[GGA-PBEsol] BaSrBiSbO6 [F-43m]: cell volume per atom = 15.4 A^3/atom
[r²SCAN] LaAlTiO5 [C2/c], (001) biaxial strain, ε = -1.5%: cell volume per atom = 12.2 A^3/atom
[r²SCAN] Pd3Ga [P63/mmc]: cell volume per atom = 14.7 A^3/atom
[LDA] TaCu [Pm-3m]: cell volume per atom = 14.2 A^3/atom
[optB88-vdW] Zr3Cu [Pm-3m]: cell volume per atom = 19.9 A^3/atom
[rev-vdW-DF2] Ti3Zr2SSe9 [P3m1]: cell volume per atom = 22.5 A^3/atom
[r²SCAN] Pb4Ga4GeS12 [P-421c], +2.4% biaxial strain in the (001) plane: cell volume per atom = 24.9 A^3/atom; vs expt.: unstrained Pb4Ga4GeS12 (P-421c): volume = 23.43 Å³/atom (293 K, diffraction)
[GGA-PBEsol] Mn3Pt5 [P2/m], +0.5% biaxial strain in the (001) plane: cell volume per atom = 14.3 A^3/atom
[GGA-PBEsol] ordered Sn0.5Ge0.5Pb2 [Cm]: cell volume per atom = 36.7 A^3/atom
[GGA-PBEsol] Mn2Cu3Ge [P6_3/mmc] (remark: not the ground state): cell volume per atom = 12.8 A^3/atom
[r²SCAN] Nb7Ir [R-3m]: cell volume per atom = 17.4 A^3/atom
[LDA] Ti3Sn [Pm-3m]: cell volume per atom = 16.9 A^3/atom
[PET-OMAD-S (machine-learned potential)] ScAuPd [P4/mmm]: cell volume per atom = 17.1 A^3/atom
[HSE] Mn3Co [P6_3/mmc], P = 2 GPa: cell volume per atom = 9.9 A^3/atom
[HSE] Y2Rh6Al3B [P-6m2]: cell volume per atom = 15.7 A^3/atom
[SCAN+rVV10] BaCaTaNbO6 [F-43m]: cell volume per atom = 13.2 A^3/atom
[PET-OMAD-S (machine-learned potential)] MgZn6S7 [R3m]: cell volume per atom = 19.7 A^3/atom
[LDA] TaSn2 [Fddd]: cell volume per atom = 21.6 A^3/atom; vs expt.: volume = 22.04 Å³/atom (diffraction)
[rev-vdW-DF2] MnPdPtO6 [P-31c]: cell volume per atom = 11.3 A^3/atom
[GGA-PBEsol] Mn3FePd4 [P2/m]: cell volume per atom = 14.1 A^3/atom
[r²SCAN] Nb5In11 [P4mm]: cell volume per atom = 20.5 A^3/atom
[GFN1-xTB (tight binding)] B7NP6 [I-4m2], +1.5% biaxial strain in the (001) plane: cell volume per atom = 11.3 A^3/atom
[PET-OMAD-S (machine-learned potential)] PbS [Amm2], (001) biaxial strain, ε = +0.5% (remark: doubtful: it relaxed to a cell whose proportions differ from the given one's by over 8%): cell volume per atom = 28.9 A^3/atom; vs expt.: unstrained PbS (Fm-3m): volume = 26.15 Å³/atom (diffraction)
[GGA-PBEsol] Al2Co [I41/amd]: cell volume per atom = 13.6 A^3/atom